When chalcopyrite AgAlS2 in I-42d is calculated with SevenNet-0 (machine-learned potential), the average volume per atom is 22 Å³/atom. Experimentally, it has a volume of 20.80 Å³/atom (diffraction).
When ZrNb2MoN4 in P2/m (-1.6% strain applied along the [010] axis) is calculated with MACE-MPA-0 (machine-learned potential), the average volume per atom is 11 Å³/atom.
We ran GGA-PBEsol on Mg2Pt3O8 in R-3m (+2% biaxial strain in the (10-10) plane) and found that its average volume per atom is 12 Å³/atom.
We ran DFT-LDA on 2H-MoTe2 in P63/mmc (+1% strain applied along the [11-20] axis) and found that its average volume per atom is 25 Å³/atom. In experiments on unstrained MoTe2 (P63/mmc), the volume is 24.96 Å³/atom (diffraction).
When K in Im-3m is calculated with GGA-PBE, the average volume per atom is 73 Å³/atom. In the lab, it shows a volume of 71.77 Å³/atom (66 K, diffraction).
When TiSiC2 in R3m (+2% strain applied along the [0001] axis) is calculated with GGA-PBE, the average volume per atom is 12 Å³/atom.
We ran SevenNet-l3i5 (machine-learned potential) on Ge3Sb2Se3Te3 in C2/m and found that its average volume per atom is 28 Å³/atom.
We ran r2SCAN meta-GGA on VWN2 in Pmn21 and found that its average volume per atom is 11 Å³/atom.
We ran PET-MAD-S 1.6 (machine-learned potential) on ordered Hf0.5Zr0.5C in R-3m (+2% (0001) biaxial strain) and found that its average volume per atom is 13 Å³/atom.
We ran PET-OMAD-S (machine-learned potential) on Sn5Ge in F222 (-3% biaxial strain in the (001) plane) and found that its average volume per atom is 25 Å³/atom.
When berlinite (AlPO4) in P3121 is calculated with GGA-PBEsol, the average volume per atom is 13 Å³/atom. Measurements on it find a volume of 12.89 Å³/atom (diffraction).
We ran DFT-LDA on Si-III (-1% (001) biaxial strain) and found that its average volume per atom is 18 Å³/atom. In experiments on unstrained Si (Ia-3), the volume is 18.26 Å³/atom (diffraction).
When bcc V is calculated with GGA-PBE, the average volume per atom is 14 Å³/atom. Experiment gives V (Im-3m) a volume of 13.78 Å³/atom (diffraction).
We ran PET-OMat-S (machine-learned potential) on AuNiAl4 in Cccm and found that its average volume per atom is 16 Å³/atom.
When CaCuP in P63/mmc (-0.75% (0001) biaxial strain) is calculated with PET-MAD-S 1.6 (machine-learned potential), the average volume per atom is 18 Å³/atom.
When ordered GaP0.5As0.5 in P3m1 is calculated with GGA-PBE, the average volume per atom is 22 Å³/atom.
When CdO in P63mc is calculated with SevenNet-l3i5 (machine-learned potential), the average volume per atom is 17 Å³/atom. As measured, CdO (Fm-3m) has a volume of 12.95 Å³/atom (diffraction).
We ran WC on ordered Ta0.5Nb0.5Bi in Cm and found that its average volume per atom is 23 Å³/atom.
When ordered Hf0.25Zr0.5Ti0.25O2 in Pm is calculated with PET-OMAD-S (machine-learned potential), the average volume per atom is 10 Å³/atom.
When ordered Ga0.5Al0.5P in P-4m2 (+0.75% strain applied along the [100] axis) is calculated with rSCAN, the average volume per atom is 20 Å³/atom.
When HfV3O8 in C2/m is calculated with GGA-PBE, the average volume per atom is 11 Å³/atom.
We ran GGA-PBE on SrIn2 in P63/mmc (-2% uniaxial strain along [1-100]) and found that its average volume per atom is 30 Å³/atom.
We ran MACE-MPA-0 (machine-learned potential) on FeCo5Pd2 in P3m1 and found that its average volume per atom is 12 Å³/atom.
We ran GGA-PBEsol on TiPtSi in Pnma and found that its average volume per atom is 15 Å³/atom.